Simulation summary

1. tetragonal Ga3 Pt4 Sr2 Zr1 in P-4m2, No. 115: r²SCAN ε_2^inter(3 eV) 9.2, ε_2^inter(5 eV) 6.9
2. Li5FeO4 in Pbca: r2SCAN+U V/N 9.5 Å3/atom [experiment: volume 9.72 Å³/atom (diffraction)]
3. monoclinic O4 Pu1 Rb3 in P2/c, No. 13: r²SCAN Pu-projected spin moment magnitude from a calculation with spin-orbit coupling 2.55 Bohr magnetons
4. Co4InSn6 in I-42m, 119Sn Mössbauer spectrum: r²SCAN site-averaged isomer shift δ_IS (CaSnO3 or SnO2 reference) 1.99 mm/s
5. rhombohedral B1 La2 Pt6 Rh1 in R-3m, No. 166: r²SCAN spectral reflectance R(λ) at 450 nm 49 %, spectral reflectance R(λ) at 550 nm 57 %, spectral reflectance R(λ) at 633 nm 59 %, spectral reflectance R(λ) at 650 nm 58 %
6. orthorhombic PbO2 (lead(IV) oxide) in Pnma, No. 62: r²SCAN incompressibility 111 GPa [experiment: bulk modulus 225 GPa (PbCl2 type)]
7. tetragonal Ba1 Bi1 P2 Pd4 in P4/mmm, No. 123: r²SCAN average Bader charge of Ba 1.39 e, average Bader charge of Pd -0.25 e, average Bader charge of Bi 0.51 e, average Bader charge of P -0.45 e
8. MgNiGeO4 in Imma: r2SCAN+U conduction-band effective mass 0.36 m_0
9. triclinic Ca1 Cu1 O8 W2 in P-1, No. 2: r²SCAN ΔE_f -2.30 eV/atom
10. HgBrCl in P21/m: r2SCAN+rVV10 main component V_zz of the EFG tensor at Br 41.6 ×10²¹ V/m², asymmetry parameter η of the Br EFG tensor 0.01, magnitude of e²qQ/h at the Br site 310 MHz, highest ν_NQR(Br) 155 MHz, main component V_zz of the EFG tensor at Cl 17.6 ×10²¹ V/m², asymmetry parameter η of the Cl EFG tensor 0.06
11. cubic Cl1 K6 O5 P1 in F-43m, No. 216: r²SCAN potassium 3p occupation number per atom 6.0, normalized first moment of the occupied K 3p projected density of states about the VBM -13.29 eV, phosphorus 3p occupation number per atom 1.1, normalized first moment of the occupied P 3p projected density of states about the VBM -5.37 eV, oxygen 2p occupation number per atom 5.2, normalized first moment of the occupied O 2p projected density of states about the VBM -2.39 eV
12. monoclinic Mg7 Pt4 Y3 in C2/m, No. 12: r²SCAN Drude plasma energy ħΩ_p 3.77 eV, rms electron group velocity at E_F 4.57 ×10⁵ m/s, product of electrical resistivity ρ and carrier mean free path λ 17.3 ×10⁻¹⁶ Ω m², plasma frequency along the direction where it is lowest 2.96 eV, highest plasma frequency ω_p in any direction 4.79 eV, best-axis ρλ 11.0 ×10⁻¹⁶ Ω m²
13. orthorhombic C1 Cr2 Si1 Y1 in Cmcm, No. 63: r²SCAN main component V_zz of the EFG tensor at Y -2.30 ×10²¹ V/m², asymmetry parameter η of the Y EFG tensor 0.46, main component V_zz of the EFG tensor at Cr 2.55 ×10²¹ V/m², asymmetry parameter η of the Cr EFG tensor 0.75, magnitude of e²qQ/h at the Cr site 9.26 MHz, highest ν_NQR(Cr) 5.04 MHz
14. tetragonal Al2 Ba1 In2 in I4/mmm, No. 139: r²SCAN bare Drude plasma energy 4.07 eV, lowest bare plasma energy over all polarisations 2.44 eV, lowest bulk plasmon energy 11.09 eV, solar energy absorption of an opaque layer 38 %, fraction of daylight transmitted by a 10-nm-thick film 15 %, spectral width of the indefinite-permittivity range 0.08 eV
15. tetragonal Ca4 Cu2 N4 Sr1 in P4/ncc, No. 130: r²SCAN copper 3d occupation number per atom 9.5, normalized first moment of the occupied Cu 3d projected density of states about the VBM -2.69 eV, nitrogen 2p occupation number per atom 4.8, normalized first moment of the occupied N 2p projected density of states about the VBM -1.88 eV
16. tetragonal La2 Rh2 Sb1 in P4/mbm, No. 127: r²SCAN DOS(E_F) (with SOC) 0.63 per eV per atom